First-principles data

hexagonal La₂O₂S, external pressure of 8 GPa / PBEsol (remark: doubtful) / effective mass of electrons: 0.90 m_e
GeSi₃ (P3m1), -1% isotropic strain within the (0001) plane / PBE / E_strain: 2.814 meV per atom / average in-plane stress (tensile positive): -2.126 GPa
AgAlPtRu (F4̄3m) / PBE / average volume per atom: 15.2 Å³/atom
rock-salt SY (Fm3̄m), external pressure of 0.5 GPa / PET-OMAD-S (machine-learned potential) / longitudinal wave velocity of the polycrystalline aggregate: 5.564 km s⁻¹ / polycrystalline shear wave velocity: 2.884 km s⁻¹ / Debye temperature Θ_D from the average sound velocity: 352.8 K [measured: SY (Fm-3m): longitudinal speed of sound = 5.79 km/s (from the elastic constants, on a single crystal); SY (Fm-3m) at ambient pressure: transverse speed of sound = 3.181 km/s (single crystal, isotropic average of ultrasonic single-crystal elastic constants), Debye temperature = 370 K (from elastic constants, calculated from measured sound velocities, sound velocity)]